First-principles data

Ag2V2O3Se3 in R3, #146 (at 4 GPa) was studied in r2SCAN meta-GGA, where its theoretical VBM–CBM gap equals 0.00 eV.
Within rev-vdW-DF2, ordered Ge0.5Sn0.5F2 in P4/nmm, #129 is found to have a hole conductivity effective mass (directional harmonic mean) of 1.765 m₀.
Within DFT (PBE), a sheet of MoReS4 (+0.5% uniaxial strain in its plane, at right angles to a shortest lattice vector) is found to have a theoretical VBM–CBM gap of 0.00 eV.
Ge2SbInTe5 in P3m1, #156 (keeping the Ge2SbGaTe5 lattice) was studied in HSE06 hybrid DFT, where its theoretical lowest direct bandgap equals 0.893 eV.
Within DFT (PBEsol), Li3Ag3Sn2 in Pmm2, #25 ((001)-plane biaxial strain: +2%, cell clamped out of plane) is found to have a theoretical VBM–CBM gap of 0.00 eV.
Within r2SCAN meta-GGA, CdCrSe2 in R3m, #160 (remark: doubtful: it includes the strain energy of another functional's geometry) is found to have a formation energy from the elements of -0.58 eV/atom.
Within EAM (force field), Fe2CoPt in R3m, #160 is found to have an average volume per atom of 12.2 Å³ per atom.
Ta5N6 in P63/mcm, #193 (+1.6% uniaxial strain parallel to [11-20]) was studied in DFT (PBE), where its average volume per atom equals 11.3 Å³ per atom. In the lab, unstrained Ta5N6 (P63/mcm) shows a volume of 10.92 Å³/atom (diffraction).
AgLaNb2O7 in I-4m2, #119 (at 7.5 GPa) was studied in DFT (PBEsol), where its cell parameter a equals 3.839 Å, its cell length c equals 20.22 Å, its crystallographic density D_x equals 6.066 g/cm³, its average nearest-neighbor distance ⟨d_NN⟩ equals 2.002 Å, its minimum first-shell distance around O equals 1.784 Å and its longest O–neighbour distance in the first coordination sphere equals 2.205 Å.
Within PET-OMat-S (machine-learned potential), NiCo2S4 in Fd-3m is found to have an average volume per atom of 14.5 Å³ per atom.
Within PBE+D3(BJ), zinc hexafluorostannate in Pm, #6 ((100) biaxial strain, ε = +2%) is found to have a CBM effective mass of 0.48 m₀.
Within MACE-MPA-0 (machine-learned potential), Ti2Ta3N5 in R-3m, #166 (at 20 GPa) is found to have an average volume per atom of 9.6 Å³ per atom.
Within DFT (PBE), ditantalum pentoxide in Cm, #8 (-0.8% uniaxial strain parallel to [001]) is found to have a cell parameter a of 12.75 Å, a b lattice parameter of 7.071 Å, a cell length c of 7.151 Å, a crystallographic density D_x of 7.998 g/cm³, an average nearest-neighbor distance ⟨d_NN⟩ of 1.950 Å and a minimum first-shell distance around Ta of 1.868 Å. In experiments on unstrained Ta2O5 (phase not stated), the density is 8.02 g/cm³.
Within r2SCAN meta-GGA, SnSi4C2Ge3 in Cm, #8 ((001)-plane biaxial strain: +2%, cell clamped out of plane) is found to have an average nearest-neighbor distance ⟨d_NN⟩ of 2.105 Å, a minimum first-shell distance around Si of 1.909 Å and a longest Si–neighbour distance in the first coordination sphere of 2.123 Å.
In2SbBi in P4mm, #99 ((110) biaxial strain, ε = -2.4%) was studied in PBE+D3(BJ), where its cell parameter a equals 4.890 Å, its cell length c equals 4.666 Å, its crystallographic density D_x equals 8.351 g/cm³, its average nearest-neighbor distance ⟨d_NN⟩ equals 3.072 Å, its minimum first-shell distance around In equals 3.059 Å and its longest In–neighbour distance in the first coordination sphere equals 3.738 Å.
Within DFT (PBEsol), SiCO4 in P2, #3 ((010) biaxial strain, ε = -2.4%) is found to have a CBM effective mass of 0.58 m₀.